DFT results

| Compound | Symmetry | System | observed | Theory | Remark | Average volume per atom [Å³/atom] |
|---|---|---|---|---|---|---|
| Mg3NbAu4 | P4/mmm | +1% biaxial strain in the (001) plane | - | PET-OMat-S (machine-learned potential) | - | 17.9 |
| Al4MgRh5 | P4/mmm | - | - | PET-OMat-S (machine-learned potential) | - | 13.8 |
| HfGeO4 | Cmmm | under biaxial strain of -1.2% in the (100) plane | unstrained HfGeO4 (I41/a): volume = 10.34 Å³/atom (diffraction) | DFT (r2SCAN) | - | 10.7 |
| NiRu2W | P4/mmm | - | - | DFT (LDA) | - | 12.8 |
| ScF3 | Pm-3m | -3% uniaxial strain along [110] | unstrained ScF3 (Pm-3m): volume = 16.15 Å³/atom (300 K, diffraction) | DFT (LDA) | - | 15.5 |
| CrMo2Zr2C5 | R3m | +1% [0001] uniaxial strain | - | DFT-PBEsol | - | 10.7 |
| PtZrS4 | P2/m | +1% [001] uniaxial strain | - | rVV10 | - | 21.2 |
| CrW2Se4Te2 | P3m1 | under biaxial strain of -0.75% in the (0001) plane | - | r2SCAN+rVV10 | - | 22.2 |
| Al5NiRu4 | C2/m | +1.5% [010] uniaxial strain | - | DFT-PBEsol | - | 13.0 |
| Cu2SrGeS4 | I-42m | - | Cu2SrGeS4 (P32): volume = 20.81 Å³/atom (diffraction) | DFT (r2SCAN) | - | 20.4 |
| Al5Cu6Ta | Cmmm | under biaxial strain of +2.4% in the (001) plane | - | PET-OMAD-S (machine-learned potential) | - | 13.6 |
| Mo8Ta | I4/mmm | under 6 GPa pressure | - | DFT-PBEsol | - | 15.2 |
| CS2 | Cmce | - | - | HSE06+D3 | - | 29.5 |
| Bi2PbTe2Se2 | P2/m | +3% [100] uniaxial strain | - | GFN1-xTB (tight binding) | - | 28.2 |
| Mo3S2Se4 | Cm | under biaxial strain of +2.25% in the (001) plane | - | PET-OMat-S+D3(BJ) (machine-learned potential) | - | 19.6 |
| Ni4PtPd2Cr | P4/mmm | - | - | DFT-PBEsol | not the ground state | 12.2 |